{"compound": "C₁₀H₆Br₂AgI₄N₂", "space_group": "P1̄", "method": "r²SCAN+D3(BJ)-ATM", "volume [Å³ per atom]": 18.5}
{"compound": "Ca₂In", "space_group": "Pnma", "method": "LDA", "volume [Å³ per atom]": 29.6, "measured": "volume 32.53 Å³/atom (diffraction)"}